First-principles data

Crystal & Space group & Case & Functional & Remark & Result & experiment \\
\hline
HfGeZr2Se8 & P-42m & - & SevenNet-l3i5 (machine-learned potential) & - & elastic constant C44 10.11 GPa & - \\
otavite (CdCO$_{3}$) & - & - & DFT (r2SCAN) & - & volume 11.6 Å³ per atom & volume 11.39 Å³/atom (diffraction) \\
MgGeN$_{2}$ & P3m1, #156 & - & DFT-PBEsol & without LO-TO splitting & highest zone-center phonon 817 cm⁻¹ & - \\
cubic CaF$_{2}$ & - & -1% biaxial strain in the (111) plane & GW (G₀W₀@PBE) & - & calculated band gap 10.99 eV & unstrained CaF2 (Fm-3m): optical gap 11.11 eV (single crystal, synchrotron normal-incidence reflectance) \\
beta-BiI & C2/m, #12 & +1.5% biaxial strain in the (001) plane & PBE+D3(BJ) & doubtful & hole mass (harmonic mean over directions) 0.569 m_e & - \\
Ti$_{3}$Nb$_{3}$Al$_{2}$C$_{4}$ & P3m1, #156 & - & DFT-PBE & - & density of states within about 0.4 eV of the Fermi level 0.337 states/eV per atom & - \\
KBa$_{4}$Sb$_{3}$O & I4/mcm, #140 & -1.5% biaxial strain in the (010) plane & DFT (r2SCAN) & - & strain normal to the (010) plane 1.084 % & - \\
Ag5In3Sb4 & Pmm2 & +0.8% biaxial strain in the (001) plane & MACE-MPA-0 (machine-learned potential) & - & energy relative to the unstrained cell 0.398 meV/atom; mean in-plane stress, positive in tension 0.311 GPa & - \\
Li$_{2}$S & Pn-3m, #224 & - & DFT (r2SCAN) & - & density 1.076 g/cm³; mean distance to the nearest neighbour 2.258 Å; lattice constant a 5.214 Å; mean distance from the Li site to its 2 nearest neighbours 2.258 Å & Li2S (fluorite, Fm-3m): density 1.63 g/cm³ (X-ray) \\
CrMoO$_{6}$ & P4mm, #99 & - & PET-OMat-S (machine-learned potential) & - & lowest optical phonon at the zone centre (negative if imaginary) -231.3 cm⁻¹ & - \\
Sn$_{5}$Si$_{7}$ & Cm, #8 & - & r2SCAN+SOC & - & density of states within about 0.4 eV of the Fermi level 0.060 states/eV per atom & - \\
GdLaO3 & P3m1 & - & DFT-PBEsol & - & magnetic moment 1.40 μB per atom & - \\
KLaRuO$_{4}$ & I4mm, #107 & +4.5% biaxial strain in the (001) plane & revPBE & - & density of states at the Fermi level 1.067 states/eV per atom; energy relative to the unstrained cell 38.13 meV/atom; mean in-plane stress, positive in tension 7.834 GPa & - \\
MgTiO$_{3}$ & R3m, #160 & - & mBJ & - & hole mass (harmonic mean over directions) 1.681 m_e & - \\
ordered Ca$_{0.5}$Sr$_{0.5}$SnO$_{3}$ & P4/mmm, #123 & at 12 GPa & HSE06@PBE & - & calculated band gap 4.30 eV & - \\
PbMoCSn & P3m1, #156 & - & rev-vdW-DF2 & - & volume 20.8 Å³ per atom & - \\